Simulation summary

* tantalum oxide (Ta$_2$O$_5$) (space group C2/m), ε_[100] = +2.4%, uniaxial: r2SCAN meta-GGA V/N 17.9 Å³ per atom; vs experiment: unstrained Ta2O5 (Pmmm): volume 12.73 Å³/atom (diffraction)
* CsMg3ZnPAs2 (space group Pmm2), -0.5% biaxial strain in the (010) plane: DFT (PBEsol) V/N 24.4 Å³ per atom
* ordered Rb$_{0.5}$Li$_{0.5}$HBrCl (space group C2), C2 site ordering, fraction of unlike pairs = 67%: PET-MAD-S 1.6 (machine-learned potential) V/N 25.5 Å³ per atom
* Au2SnSb (space group P4/mmm): PET-MAD-S 1.6 (machine-learned potential) V/N 23.3 Å³ per atom
* SnGeSeTe (space group R3m): r2SCAN meta-GGA V/N 28.2 Å³ per atom
* CaLaGeSn (space group Amm2): DFT-LDA V/N 27.1 Å³ per atom
* Ta-Ni compound Ta$_3$Ni$_4$ (space group I4/mmm): DFT (PBEsol) V/N 13.5 Å³ per atom
* ordered Na$_{0.75}$Li$_{0.25}$S (space group Amm2): HSE06 hybrid DFT V/N 25.8 Å³ per atom
* Sc-Pd-Ni compound Sc$_3$PdNi$_2$ (space group P4/mmm): HSE06 hybrid DFT V/N 16.4 Å³ per atom
* In$_3$Al$_2$N$_2$Sb$_3$ (space group R3m): MACE-MPA-0 (machine-learned potential) V/N 24.8 Å³ per atom
* tin telluride (SnTe) (space group Pnma), ε_[010] = -0.5%, uniaxial: BEEF-vdW V/N 35.5 Å³ per atom; vs experiment: unstrained SnTe (Fm-3m): volume 31.55 Å³/atom (diffraction)
* sodium yttrium indium chloride (NaYIn$_2$Cl$_6$) (space group R3): HSE06 hybrid DFT V/N 30.5 Å³ per atom
* Fe5Ni4Si3 (space group Imm2): SevenNet-0 (machine-learned potential) V/N 11.2 Å³ per atom
* HfZr$_2$SSe$_5$ (space group P3m1): r2SCAN+D3(BJ) V/N 24.9 Å³ per atom
* Nb$_2$FeIr$_2$CoAl$_2$ (space group P-4m2): HSE06 hybrid DFT (remark: doubtful) V/N 14.5 Å³ per atom
* Sc-Ni-Zn compound Sc$_2$Ni$_2$Zn (space group Immm): r2SCAN meta-GGA V/N 15.7 Å³ per atom
* W2RuAg (space group P4/mmm): r2SCAN meta-GGA V/N 15.3 Å³ per atom
* Zr6N (space group P-31m), +0.5% uniaxial strain along [11-20]: DFT (PBEsol) V/N 20.0 Å³ per atom
* C23H25NO4 (space group P-1), at 2 GPa: PET-MAD-S 1.6+D3(BJ) (machine-learned potential) V/N 8.2 Å³ per atom; vs experiment: C23H25NO4 (P-1) at ambient pressure: volume 9.66 Å³/atom (173 K, diffraction)
* Co-Ni-Sn compound CoNiSn$_6$ (space group R-3): r2SCAN meta-GGA V/N 22.7 Å³ per atom
* vanadium germanide (V$_5$Ge) (space group P-62m): r2SCAN meta-GGA V/N 13.5 Å³ per atom
* AgAuCdSiSe4 (space group I-4): PBE0 V/N 25.5 Å³ per atom
* Mg2ZnHgSe4 (space group Cm), +2% uniaxial strain along [100]: r2SCAN meta-GGA V/N 26.3 Å³ per atom
* KIn$_3$Sb$_2$Te$_2$ (space group P-4m2): PET-MAD-S 1.6 (machine-learned potential) V/N 39.5 Å³ per atom